1. double perovskite Ba2ScTaO6 [Fm-3m]: rev-vdW-DF2 (remark: doubtful: it includes the strain energy of another functional's geometry) enthalpy of formation -3.47 eV per atom
2. MnCo3Ga4 [P4/mmm], +2% uniaxial strain along [001]: HISS theoretical band gap 0.00 eV
3. rhombohedral Na$_3$TeO$_3$F$_3$ [R3, rhombohedral]: MACE-MPA-0+D3(BJ) (machine-learned potential) mean atomic volume 13.7 Å³ per atom
4. Rb2Na2SeTe [P4mm]: PET-OMAD-S (machine-learned potential) mean atomic volume 33.4 Å³ per atom
5. Sr2BiSbO6 [C2/m]: DFT (PBEsol) electron effective mass m* 0.45 m_e
6. BaCaAu2Bi2 [C2/m]: HSE12s theoretical band gap 0.00 eV
7. orthorhombic Sn$_2$Si$_2$Ge$_3$C [Cmm2, orthorhombic]: r2SCAN meta-GGA theoretical density 5.109 g/cc, average nearest-neighbour interatomic distance 2.235 angstrom, unit-cell parameter a 7.708 angstrom, lattice constant b 7.890 angstrom, unit-cell edge length c 5.596 angstrom, mean nearest-neighbour (NN) separation for silicon 2.007 angstrom
8. monoclinic BiYNa$_2$Te$_4$ [P2/m, monoclinic], (100) in-plane biaxial strain of -2%: DFT (PBEsol) (remark: without LO-TO splitting) top zone-centre optical mode 176 1/cm
9. Sr2GeSe3 [P-3m1]: DFT (PBEsol) harmonic average of the effective mass of holes over crystal directions 0.887 m_e, G$_{VRH}$ 30.79 GPa, Young's modulus (Voigt–Reuss–Hill average) 76.86 GPa, C$_{11}$ 88.06 GPa, C$_{12}$ 24.40 GPa
10. tetragonal ZnCd$_2$Mg$_2$Se$_5$ [I$\bar{4}$m2, tetragonal]: DFT-LDA harmonic average of the effective mass of holes over crystal directions 0.283 m_e
11. hexagonal Zn$_3$CuAgLa [P$\bar{6}$m2, hexagonal]: HSE06 hybrid DFT theoretical band gap 0.00 eV
12. CsKRb2Mg4P4 [I4mm]: DFT (PBEsol) harmonic average of the effective mass of holes over crystal directions 0.735 m_e, G$_{VRH}$ 19.18 GPa, Young's modulus (Voigt–Reuss–Hill average) 46.38 GPa, C$_{11}$ 72.37 GPa, C$_{12}$ 8.44 GPa
13. tetragonal InZn$_2$AgS$_4$ [I$\bar{4}$2m, tetragonal]: r2SCAN+D3(BJ) mean atomic volume 21.6 Å³ per atom
14. BeZnS2 [Cm]: DFT (PBEsol) harmonic average of the effective mass of holes over crystal directions 0.472 m_e, G$_{VRH}$ 47.24 GPa, Young's modulus (Voigt–Reuss–Hill average) 120.0 GPa, Poisson's ratio from the Hill-averaged bulk and shear moduli 0.271, aggregate compressional wave velocity V$_P$ 6.569 km/s, S-wave velocity of the polycrystalline material 3.685 km/s
15. tetragonal Pt$_2$ScYMg [I$\bar{4}$m2, tetragonal], (001) in-plane biaxial strain of +0.5%: PET-OMat-S (machine-learned potential) ΔE vs. the undeformed cell 0.364 meV atom⁻¹, ⟨σ$_∥$⟩ (tension positive) 0.548 GPa
16. ZrGa2-type Al$_2$Ti: DFT-LDA density of electronic states g(E) within roughly 0.2 eV on either side of the Fermi level 0.438 states/eV per atom
17. monoclinic SO$_2$ (sulfur(IV) oxide) [P2$_1$, monoclinic], under an applied pressure of 3 GPa: CHGNet 0.3.0+D3(BJ) (machine-learned potential) (remark: without LO-TO splitting) top zone-centre optical mode 1182 1/cm; vs measured: SO2 (Aea2) at ambient pressure: highest zone-centre phonon 1322 cm⁻¹ (infrared absorption)
18. MgInAl [Imma]: r2SCAN meta-GGA mean atomic volume 22.3 Å³ per atom
19. Sr2LaAl9 [R-3m], on the lattice of Ca2LaAl9: r2SCAN meta-GGA density of electronic states g(E) within roughly 0.4 eV on either side of the Fermi level 0.423 states/eV per atom
20. trigonal SnSi$_3$ [P3m1, trigonal], -1% [0001] uniaxial strain: r2SCAN meta-GGA mean atomic volume 23.3 Å³ per atom
21. CsRbLi2Te2 [P4mm]: DFT (PBEsol) mean atomic volume 32.7 Å³ per atom
22. rhombohedral TiAl$_2$SrO$_6$ [R$\bar{3}$, rhombohedral]: PET-OMat-S (machine-learned potential) C$_{44}$ 28.78 GPa, Poisson's ratio from the Hill-averaged bulk and shear moduli 0.280, aggregate compressional wave velocity V$_P$ 7.264 km/s, S-wave velocity of the polycrystalline material 4.014 km/s, Debye temperature Θ$_D$ from the average sound velocity 567.6 K
23. LaNiSb [P63/mmc]: r2SCAN meta-GGA mean atomic volume 23.8 Å³ per atom
24. KMgBO3 [C2/c]: DFT (PBEsol) Debye temperature Θ$_D$ from the average sound velocity 547.9 K